Simulation summary

Crystal & Symmetry & System & experimental value & Functional & Remark & Result \\
\hline
ClH₂LuO₂ & #62 & N replacing O (site 2 of 2), dopant: N, 12.5% & - & HSE06 & doubtful: two programs disagree under PBEsol & largest atomic spin magnetic moment 0.254 μB \\
MgWRh6 & P4/mmm & - & - & HSE06 & - & mean density of states in a window of roughly ±0.4 eV centred on E_F 0.517 states/eV per atom \\
Co₂CrIr(001) slab & #63 & thickness t = 4.0 Å & - & r2SCAN & doubtful: it includes the strain energy of another functional's geometry & surface formation energy 2.20 J m⁻² \\
CrMoN₄W₂(112̄0) slab & #187 & thickness t = 7.0 Å & - & HSE06 & - & mean density of states in a window of roughly ±0.2 eV centred on E_F 0.260 states/eV per atom \\
breyite (CaO₃Si) & - & - & formation enthalpy -1635 kJ/mol (298 K, Kubaschewski's thermochemical tables) & HSE06 & - & ΔH_f -3.12 eV atom⁻¹ \\
Al₄Bi₂O₉ & #55 & Ge replacing Bi, site fraction 1/4 & - & PBEsol+U & - & net spin magnetization integrated over the cell 1 μB; largest atomic spin magnetic moment 0.334 μB \\
Pt₈Ti & #139 & Lu replacing Pt (next to 10 Pt and 2 Ti), site fraction 1/24 & - & MS-PBEl & doubtful: it includes the strain energy of another functional's geometry & substitution energy E_sub -2.18 eV \\
Nb3VS8 & Imm2 & - & - & rVV10 & - & volume per atom 19.3 Å3/atom \\
CdTe₇Zn₆ & #160 & neutral vacancy on the Te sublattice (site 4 of 7), simulation box of 42 atoms & - & HSE06 & - & average outward movement of the atoms coordinating the defect site -0.045 angstrom; maximum host-atom displacement Δr_max 1.196 angstrom \\
orthorhombic BaO₃Si(001) slab & - & thickness t = 12.4 Å & - & r2SCAN & - & surface formation energy 0.47 J m⁻² \\
LaY3As4 & Cmmm & neutral As vacancy (next to 2 La and 4 Y), 48-atom cell & - & PBEsol & - & mean density of states in a window of roughly ±0.4 eV centred on E_F 0.207 states/eV per atom \\
Pt2ZnAu & C2/c & - & - & PBEsol & - & ΔH_f -0.20 eV atom⁻¹ \\